Calculated properties

We ran DFT (LDA) on Y2AsN in #123 (at 10 GPa) (remark: without LO-TO splitting) and found that its ω_max(Γ) is 337 cm⁻¹. When Ti3Ru in #71 (+2% biaxial strain in the (001) plane) is calculated with DFT-HSE06, the volume is 16.0 A^3/atom. We ran DFT-PBEsol on Hf2WAl3 in #166 (+3% uniaxial strain along [0001], other dimensions held) and found that its frequency of the lowest Γ-point optical mode (negative values denote imaginary frequencies) is 94.89 cm⁻¹. When CeFe2Si2 in I4/mmm is calculated with DFT-HSE06, the frequency of the lowest Γ-point optical mode (negative values denote imaginary frequencies) is 131.8 cm⁻¹. When CaGe4O9 in C2 is calculated with DFT-PBEsol, the volume is 12.1 A^3/atom. We ran BEEF-vdW on ScAuO2 in #166 and found that its E_f is -2.28 eV per atom. We ran DFT-r2SCAN on Cu2HgSnSeSTe2 in #1 and found that its volume is 26.4 A^3/atom. When SnGeSeTe in P21/m is calculated with rVV10, the E_f is -0.23 eV per atom. When BaLa2S4 in #227 is calculated with DFT-r2SCAN, the ρ is 3.817 g/cm³, the mean nearest-neighbour distance is 2.924 Å, the lattice parameter a is 12.37 Å and the average distance from S to its 4 nearest neighbors is 2.936 Å. Measurements on BaLa2S4 (Th3P4 type, I-43d) find a density of 5.09 g/cm³ (X-ray density). When Ca2LaN2 in #166 is calculated with TM, the electronic DOS in a window of about ±0.2 eV centered on the Fermi energy is 0.190 states/eV per atom. When Sn5C4Ge in #82 is calculated with optB88-vdW (remark: doubtful: it includes the strain energy of another functional's geometry), the E_f is 0.71 eV per atom. When In3Al2SbSe6 in #12 is calculated with r2SCAN+SOC (remark: doubtful: the gap is so narrow that the bands may be crossed or inverted), the calculated Eg^dir is 0.562 eV. We ran DFT-r2SCAN on Ti3Ru2In3 in #189 and found that its electronic DOS in a window of about ±0.2 eV centered on the Fermi energy is 0.733 states/eV per atom. When Li4CuNBrCl in #44 is calculated with DFT (LDA), the calculated bandgap is 1.00 eV. When Rh2Co4AlGa5 in I4/mmm is calculated with PBEsol+SOC, the magnetization M is 0.07 μB/atom. We ran HSE12s on Sc3Zr3Ru3CuPt2 in #44 and found that its calculated bandgap is 0.00 eV. We ran PBEsol+U on Pb2TiSnO6 in #99 and found that its volume is 13.1 A^3/atom. When SrAuZn2Ga in Imm2 is calculated with PET-MAD-S 1.6 (machine-learned potential), the frequency of the lowest Γ-point optical mode (negative values denote imaginary frequencies) is 56.22 cm⁻¹. We ran AM05 on Ac2O3 in P-3m1 (at 12 GPa) and found that its calculated Eg^dir is 3.884 eV. When NiPdIn4 in #123 is calculated with DFT-r2SCAN, the volume is 20.7 A^3/atom. We ran DFT-PBEsol on La3YAl8 in #156 and found that its E_f is -0.49 eV per atom. When Fe7Al2 in P-3m1 (+2.4% biaxial strain in the (0001) plane) is calculated with HSE12s, the volume is 14.0 A^3/atom. We ran DFT-HSE06 on LaPd2Ga in #166 and found that its bulk modulus K is 88 GPa. When WC-type TaN (-0.75% biaxial strain in the (10-10) plane) is calculated with DFT-HSE06, the volume is 10.6 A^3/atom. In experiments on unstrained TaN (P-6m2), the volume is 10.78 Å³/atom (diffraction). We ran HSE12+SOC on Y6AlGaC2 in Fm-3m and found that its Poisson's ratio (Voigt–Reuss–Hill average) is 0.161, its polycrystalline longitudinal elastic wave velocity vl is 6.292 km s⁻¹, its shear sound speed (polycrystalline) is 3.998 km s⁻¹ and its θD from the mean sound velocity is 460.1 K. We ran r2SCAN+SOC on CdSnS2 in #12 (remark: doubtful: the gap is so narrow that the bands may be crossed or inverted) and found that its calculated Eg^dir is 0.867 eV. We ran vdW-DF2 on Ca2LaBiO6 in #12 and found that its E_f is -2.65 eV per atom. We ran DFT-PBEsol on Nb4Rh in R-3m and found that its bulk modulus K is 207 GPa. When Li2Al2Se3Te in #5 is calculated with DFT-r2SCAN, the lattice parameter a is 12.42 Å, the b lattice parameter is 5.949 Å, the c is 6.067 Å, the ρ is 3.616 g/cm³, the mean nearest-neighbour distance is 2.466 Å and the β angle of the conventional unit cell is 117.7 degrees. When TlIn3H4S4 in #1 is calculated with rVV10, the electron effective mass m* is 0.29 m₀. We ran DFT-r2SCAN on Ba2H2Br3Cl in #6 and found that its ρ is 4.067 g/cm³, its mean nearest-neighbour distance is 2.540 Å, its lattice parameter a is 5.375 Å, its b lattice parameter is 5.462 Å, its c is 7.676 Å and its β angle of the conventional unit cell is 90.71 degrees. We ran DFT-r2SCAN on HfRuVSi2 in I-4m2 (remark: doubtful) and found that its second-order elastic constant C44 is 83.95 GPa, its Poisson's ratio (Voigt–Reuss–Hill average) is 0.400, its polycrystalline longitudinal elastic wave velocity vl is 5.290 km s⁻¹, its shear sound speed (polycrystalline) is 2.159 km s⁻¹ and its θD from the mean sound velocity is 292.6 K.